When tetragonal Sn4CdSe5 (I4/m, #87) ((001)-plane biaxial strain: -1.5%) is calculated with PET-OMAD-S (machine-learned potential), the energy relative to the unstrained cell is 5.272 meV/atom and the mean in-plane stress, positive in tension is -2.274 GPa. We ran r2SCAN+rVV10 on trigonal PtSnTiS6 (P3m1, #156) and found that its hole mass (harmonic mean over directions) is 1.413 m_e. We ran MS0 on Fe7Ir (I4/mmm) and found that its density of states within about 0.2 eV of the Fermi level is 0.743 states/eV per atom, its spin polarisation near the Fermi level is 37.71 % and its largest spin moment on one atom is 2.540 μB. When BaLaNO (R3m) (-2.4% biaxial strain in the (0001) plane, other dimensions held) is calculated with DFT (r2SCAN), the hole mass (harmonic mean over directions) is 1.027 m_e, the energy relative to the unstrained cell is 18.02 meV/atom and the mean in-plane stress, positive in tension is -6.070 GPa. When tetragonal RuO2 (P4_2/mnm, #136) (+4.5% [100]/[001] shear strain) is calculated with DFT (LDA), the density of states within about 0.2 eV of the Fermi level is 0.570 states/eV per atom, the energy relative to the unstrained cell is 7.548 meV/atom and the shear stress is 5.320 GPa. When tetragonal Ni2ZrAs2 (I4/mmm, #139) is calculated with DFT (r2SCAN), the reflectance at 589 nm is 52.92 %, the refractive index at 589 nm is 2.840, the extinction coefficient at 589 nm is 3.064, the refractive index at 193 nm is 1.788 and the extinction coefficient at 193 nm is 2.088. We ran EAM (force field) on monoclinic Al4Cu2Co (C2/m, #12) (remark: doubtful: it relaxed to a cell whose proportions differ from the given one's by over 8%) and found that its volume is 14.6 Å³ per atom. When GeH2Br2 (C2/c) is calculated with r2SCAN+D3(BJ)-ATM (remark: doubtful), the hole mass (harmonic mean over directions) is 2.391 m_e. When Ag2CuInS4 (Ama2) is calculated with PET-OMat-S (machine-learned potential), the volume is 22.4 Å³ per atom. We ran rev-vdW-DF2 on β-TeO2 (Pbca, #61) ((001)-plane biaxial strain: -3%) (remark: doubtful) and found that its hole mass (harmonic mean over directions) is 0.874 m_e. When trigonal ordered In0.75Ga0.25P0.25As0.75 (P3m1, #156) ((0001)-plane biaxial strain: -1.5%) is calculated with PBEsol+D3(BJ), the computed band gap is 0.00 eV. We ran r2SCAN+D4 on orthorhombic C6H18AlCl3N2 (Pnma, #62) and found that its volume is 10.0 Å³ per atom. When it is measured, the volume is 10.38 Å³/atom (203 K, diffraction).